First-principles data

Within LDA, a (001) thin film of MoPt₆Ni₅ (t_film ≈ 11 Å, surface ∥ parent {110}_tet) is found to have a net magnetization of 0.2 μB per atom. Within PBEsol, CdHgZn6Te3Se5 [Cm] is found to have a volume of 26 Å³/atom. The (100) surface of PtAg2 [P2/m] (20.8 Å film) was studied in HISS, where its work function equals 4.7 eV. CoAl₆Si₂ [P31m] was studied in r²SCAN, where its electronic density of states near the Fermi level (within about 0.4 eV) equals 0.234 states/eV per atom. Within PBEsol, Fe₄PtNi(1 1 0) [Pmmm] (4.2 Å slab) is found to have an average nearest-neighbor distance ⟨dNN⟩ of 2.393 Å, a film thickness (nucleus to nucleus) of 2.132 Å and a minimum distance between any two atoms of 2.351 Å. rubidium iron molybdate(10-10) [P-3] (14.8 Å slab) was studied in AM05 (remark: not the ground state), where its net magnetization equals 0.4 μB per atom. Pb₂Ta₁₅O₃₂ [R-3] was studied in vdW-DF3-opt2, where its electronic density of states near the Fermi level (within about 0.4 eV) equals 0.184 states/eV per atom. Within rVV10, an isolated sheet of Cu₂CrS₄ [P-42m] (2L) is found to have a calculated direct band gap of 0.540 eV. Within PBEsol, the neutral indium vacancy (6-fold site) in Pd₃In₂S₂ [R-3m] (calculated in a cell of 28 atoms) is found to have an electronic density of states near the Fermi level (within about 0.4 eV) of 0.428 states/eV per atom. A zinc atom occupying a nickel lattice site in shandite Ni₃Pb₂S₂ (substituted fraction x = 1/12) was studied in HSE06, where its calculated highest occupied to lowest unoccupied eigenvalue gap equals 0.000 eV. A tin atom occupying a silicon lattice site in MgLaPdSi₂ [I-4m2] (substituted fraction x = 1/10) was studied in PBEsol, where its substitution energy E_sub equals 0.5 eV. lanthanum vanadate [P4/nbm] was studied in HSE06, where its volume equals 13 Å³/atom. In the lab, LaVO4 (P21/c) shows a volume of 13.91 Å³/atom (diffraction). CaCoTeO₅(1 1 0) [C2/c] (10.1 Å slab) was studied in PBEsol, where its net magnetization equals 0.4 μB per atom. Hf₅NbRu₆(0 0 1) [Immm] (6.8 Å slab) was studied in r²SCAN, where its work function equals 4.4 eV. Within r²SCAN, a sodium atom occupying an aluminum lattice site (1-fold site) in rhombohedral aluminum carbide [R-3m] (6.25% Na substitution) is found to have a unit-cell edge length a of 3.355 Å, a cell parameter along the c axis of 25.26 Å, a d_avg (doped site to nearest atom) of 2.154 Å and an atomic volume change ΔΩ/Ω0 of 2.319 %. Within HSE06, a tungsten atom occupying a tantalum lattice site (14-fold site) in Ta₃Cu₂ [I4/mmm] (6.67% W substitution) is found to have an electronic density of states near the Fermi level (within about 0.4 eV) of 0.408 states/eV per atom. Within HSE06, Mn2Pt6Ni [Fmmm] (remark: not the ground state) is found to have a calculated bandgap energy of 0.0 eV. Ag₈P(1 0 0) [I4/mmm] (8.6 Å slab) was studied in PBEsol, where its work function equals 4.5 eV. RuCo₂Ag [P3m1] was studied in PBEsol, where its net magnetization equals 0.7 μB per atom. Within PBEsol, YNbN₂(0 1 0) [Pnma] (4.9 Å slab) is found to have an electronic density of states near the Fermi level (within about 0.2 eV) of 0.636 states/eV per atom. Within r²SCAN, Ta₃InB₂ [P6₃/mmc] is found to have an electronic density of states near the Fermi level (within about 0.4 eV) of 0.275 states/eV per atom. Within PET-OMAD-S (machine-learned potential), CdHgZn₂S₄ [I-4] is found to have a Voigt–Reuss–Hill shear modulus of 24.36 GPa, a Hill-averaged Young's modulus of 65.24 GPa, an ω_max(Γ) of the simulation cell of 316.1 cm^-1, a mixing enthalpy with respect to I-42d HgZnS₂ and I-42d CdZnS₂ of 0.291 meV atom⁻¹, a ν (Hill average) of 0.339 and a polycrystalline longitudinal sound velocity of 4.291 km s⁻¹. Within PET-OMat-S+D3(BJ) (machine-learned potential), CaBiTeSeBr [C2/m] is found to have an E_f of -1.2 eV atom⁻¹. Within r2SCAN+rVV10, an iron atom occupying a vanadium lattice site (10-fold site) in SrV₃O₇ [Pmmn] (substituted fraction x = 1/12) is found to have a net spin magnetic moment per cell of 15 Bohr magnetons and a highest spin moment of any atom of 3.573 Bohr magnetons. A magnesium atom occupying a barium lattice site (20-fold site) in orthorhombic barium orthosilicate (substituted fraction x = 1/8) was studied in r²SCAN, where its calculated largest eigenvalue gap in the neighborhood of the Fermi level equals 4.503 eV and its calculated highest occupied to lowest unoccupied eigenvalue gap equals 4.503 eV. Within WC, the (100) surface of BaMnRuP2 [I-4m2] (7.8 Å film) is found to have an electronic density of states near the Fermi level (within about 0.2 eV) of 0.647 states/eV per atom, an electron spin polarization in an energy window around EF of -22.17 % and a highest spin moment of any atom of 3.129 Bohr magnetons. manganese distannide [I4/mcm] was studied in PBEsol+DMFT, where its max. long-lived d moment (PM state) equals 3.001 Bohr magnetons and its largest unscreened (instantaneous) d-shell local moment equals 3.287 Bohr magnetons. Within SevenNet-l3i5 (machine-learned potential), Ca substituting for Zr in Ruddlesden-Popper Ba2ZrO4 [I4/mmm] (1 in 5) is found to have a substitution energy E_sub of 5.7 eV. Within r²SCAN, a mercury atom occupying an indium lattice site in cubic double perovskite Cs₂KInCl₆ (substituted fraction x = 1/4) is found to have a substitution energy E_sub of 4.3 eV. Within BEEF-vdW, the neutral zinc vacancy in Y₄Au₃Zn [P4/mmm] (calculated in a cell of 32 atoms) is found to have an electronic density of states near the Fermi level (within about 0.4 eV) of 0.817 states/eV per atom. Co₅Al₅Ga [Imm2] was studied in MACE-MPA-0 (machine-learned potential), where its polycrystalline transverse sound velocity equals 3.986 km s⁻¹ and its θD from elastic constants equals 568.9 K. MnRuBi4 [P2/m] was studied in r²SCAN, where its average distance from Bi to its 4 nearest neighbors equals 2.880 Å.